crystal; space group; experiment; method; volume [Å³ per atom]
Rb2S5 (rubidium sulfide); C2; Rb2S5 (P212121): volume = 28.90 Å³/atom (diffraction); r²SCAN+rVV10; 30.2
MgNiN (magnesium nickel nitride); P-6m2; -; r2SCAN; 13.6
Ca(N3)2; C2/c; -; r2SCAN; 14.4
β-PdH; -; volume = 8.52 Å³/atom (diffraction); PBEsol; 8.4
Cs3MoN3 (cesium molybdenum nitride); C2/m; -; r2SCAN; 25.6
SrHI; Pnma; SrHI (P4/nmm): volume = 26.91 Å³/atom (diffraction); r²SCAN+rVV10; 26.8
Zr2B2C; R-3m; -; PBE; 11.4
NaSbS2; R-3m; NaSbS2 (P-1): volume = 23.95 Å³/atom (diffraction); PBEsol; 22.4